| Compound | Symmetry | System | Method | Remark | Result | experimental value |
|---|---|---|---|---|---|---|
| ZrCu2Hg | Fm-3m | on the lattice of ZrCu2Zn | PBEsol+SOC | - | density of states within about 0.2 eV of the Fermi level 0.304 states/eV per atom; mean Fermi velocity 5.576 10⁵ m/s | - |
| Sc5YN6 | #10 | - | PET-OMAD-S (machine-learned potential) | without LO-TO splitting | highest zone-center phonon frequency 657 cm-1 | - |
| ordered Ge0.25Sn0.125Si0.625 | #8 | - | r2SCAN | - | density 3.546 g/cm³; mean distance to the nearest neighbour 2.405 Å; lattice constant a 9.828 Å; lattice constant b 3.979 Å; lattice constant c 9.684 Å; β of the conventional cell 90.05 ° | - |
| Ti3S3Se2Te | #146 | [0001] axis strained uniaxially by +3.6% | rVV10 | - | density of states within about 0.2 eV of the Fermi level 0.371 states/eV per atom; energy relative to the unstrained cell 3.136 meV/atom; uniaxial stress, positive in tension 1.133 GPa | - |
| In2N | #186 | - | r²SCAN+SOC | - | volume 17.2 Å³/atom | - |
| Nb2CSb MAX phase | #194 | - | MACE-MPA-0 (machine-learned potential) | - | formation energy -0.46 eV/atom | - |
| ordered GaP0.6As0.4 | #119 | - | SOGGA | - | formation energy -0.32 eV/atom | - |
| Nb4Mo | #87 | -0.5% equibiaxial strain in (001) | PET-OMAD-S (machine-learned potential) | - | volume 17.0 Å³/atom | - |
| Sr2CoAuP2 | #187 | - | PBEsol | - | lowest optical phonon at the zone centre (negative if imaginary) 69.70 cm⁻¹ | - |
| Na2AgAuTe2 | P-6m2 | - | PBEsol | - | bulk modulus 34 GPa | - |
| palmierite-type Ba3Nb2O8 | R-3m | - | PBEsol | - | volume 17.0 Å³/atom | volume 17.29 Å³/atom (diffraction) |
| MgCdZn4Te6 | #25 | - | r2SCAN | - | lattice constant a 4.403 Å; lattice constant b 4.404 Å; lattice constant c 18.86 Å; density 5.285 g/cm³; mean distance to the nearest neighbour 2.683 Å | - |
| scheelite-type barium tungstate | #88 | +3% biaxial strain parallel to (001), zero out-of-plane strain | PBEsol | - | energy relative to the unstrained cell 12.80 meV/atom; mean in-plane stress, positive in tension 3.789 GPa | - |
| SrPbCu2As2 | P-3m1 | - | LDA | - | density of states within about 0.2 eV of the Fermi level 0.227 states/eV per atom | - |
| strontium zinc oxide (SrZnO2) | #152 | - | r2SCAN | - | mean electron effective mass 0.38 m_e | - |
| tungsten monohydride (WH) | #194 | - | r²SCAN+SOC | - | density of states within about 0.4 eV of the Fermi level 0.330 states/eV per atom | - |
| SeTe2 | P1 | -1% biaxial strain in the (001) plane | LDA | - | lowest optical phonon at the zone centre (negative if imaginary) 52.92 cm⁻¹ | - |
| MgNb2B6 | #191 | - | vdW-DF-cx | - | density of states within about 0.2 eV of the Fermi level 0.164 states/eV per atom | - |
| LiFeO6Cl | P312 | - | PBE0 | - | theoretical band gap 3.52 eV | - |
| Ta7In | Fm-3m | - | PBEsol | - | formation energy 0.18 eV/atom | - |
| w-boron nitride | #186 | [11-20] axis strained by -4.5%, remaining dimensions unchanged | rSCAN | - | energy relative to the unstrained cell 40.97 meV/atom; uniaxial stress, positive in tension -51.49 GPa | - |
| V7W | #139 | - | PET-OMat-S (machine-learned potential) | - | lowest optical phonon at the zone centre (negative if imaginary) 122.6 cm⁻¹ | - |
| Mn3GaN | P4/mmm | - | PBEsol | not the ground state | net magnetic moment 0.00 μB/atom | - |
| MnNi2Pt9 | #164 | - | r2SCAN | - | net magnetic moment 0.66 μB/atom | - |
| GaAl2BSb4 | #38 | - | LDA | - | lowest optical phonon at the zone centre (negative if imaginary) 34.95 cm⁻¹ | - |
| Cu2SnGeO6 | Pmm2 | - | v2-sregTM | not the ground state | net magnetic moment 0.20 μB/atom | - |
| PbSi4C5 | #82 | - | GFN1-xTB (tight binding) | without LO-TO splitting | highest zone-center phonon frequency 743 cm-1 | - |
| CsLuRuH6 | #216 | - | r²SCAN+D3(BJ)-ATM | - | lowest optical phonon at the zone centre (negative if imaginary) -277.1 cm⁻¹; mean electronic relative permittivity 5.222; long-wavelength refractive index (mean over directions) 2.285; birefringence (extraordinary less ordinary index) 0.000 | - |
| GaAl7N4As4 | R3m | - | HSE06 | - | theoretical band gap 0.00 eV | - |
| yttrium monotelluride (YTe) | #129 | - | r2SCAN | - | density 6.146 g/cm³; mean distance to the nearest neighbour 3.081 Å; lattice constant a 4.267 Å; lattice constant c 6.426 Å; mean distance from the Y site to its 10 nearest neighbours 3.433 Å | - |
| rhombohedral perovskite LaNiO3 | - | - | PBEsol+U | - | density of states within about 0.2 eV of the Fermi level 0.292 states/eV per atom | - |
| SnHgZn3S3Te2 | #8 | - | optPBE-vdW | - | theoretical smallest direct gap 0.922 eV | - |